Computed values

- elpasolite Cs2LiLaBr6 in Fm-3m: r²SCAN formation enthalpy -2.1 eV per atom
- arsenopyrite-type RuSbS: r²SCAN formation enthalpy -0.5 eV per atom
- RbLiAl2Se4 in Cc: PBE0 formation enthalpy -1.2 eV per atom
- Mn5O10H2 in Cm: PBE+U ρ_calc 4.54 g/cm^3
- Mn2TiGe2 in I4/mmm: r²SCAN maximum magnetic moment on an individual atom 2.72 μ_B, net magnetization 0.76 T, Fermi-level spin polarization magnitude 13 %, energetic preference for ferromagnetism over the lowest-lying alternative ordering 43.6 meV per magnetic atom
- Cs2TeI6 in Fm-3m: PBE ρ_calc 4.35 g/cm^3, energy above the lowest-energy combination of other phases -64 meV per atom, energy of cohesion 2.14 eV per atom [experimental value: density = 4.7 g/cm³ (cubic)]
- Ba3Bi2Si3O12 in P21/m: HSEsol formation enthalpy -2.6 eV per atom
- Li5ON in P-6m2: r²SCAN net magnetic moment μ 0.0 μB per atom
- AgCs in Pm-3m: PBE net magnetic moment μ 0.0 μB per atom
- Ni3CoAs4 in P6_3/mmc: r²SCAN net magnetic moment μ 0.1 μB per atom
- demicheleite-(I) (BiSI): rev-vdW-DF2 volume per atom 31 A^3/atom [experimental value: volume = 29.62 Å³/atom (diffraction)]
- Na4Cu3MnO10(O2) in Cm: r²SCAN net magnetic moment μ 0.1 μB per atom
- YLa3O6 in Pm: r²SCAN formation enthalpy -3.7 eV per atom
- CrFeBr4 in Pc: r2SCAN+U+rVV10 ρ_calc 4.57 g/cm^3, energy above the lowest-energy combination of other phases 7 meV per atom
- vacancy-ordered double perovskite TiCs2I6: r2SCAN+rVV10 formation enthalpy -1.3 eV per atom
- MnCdO3 in Pnma: r²SCAN ρ_calc 7.02 g/cm^3, energy above the lowest-energy combination of other phases 76 meV per atom, energy of cohesion 4.26 eV per atom
- Y2CsF7 in Cmmm: HSE06 formation enthalpy -4.1 eV per atom
- InTl2Na in Fm-3m: r²SCAN volume per atom 27 A^3/atom
- LuRbOF2 in P4/mmm: r2SCAN+rVV10 net magnetic moment μ 0.0 μB per atom
- Fe2GeO5 in P1: r2SCAN+U ρ_calc 5.40 g/cm^3, energy above the lowest-energy combination of other phases 38 meV per atom
- K3U4O12 in P4/nmm: r2SCAN+U ρ_calc 6.73 g/cm^3, energy above the lowest-energy combination of other phases 26 meV per atom
- RuKO2F in I4_1/a: r2SCANh formation enthalpy -1.6 eV per atom
- Bi2SrO4 in R-3m: r²SCAN net magnetic moment μ 0.0 μB per atom
- W3Ag3F22 in P4/m: r2SCAN+U volume per atom 19 A^3/atom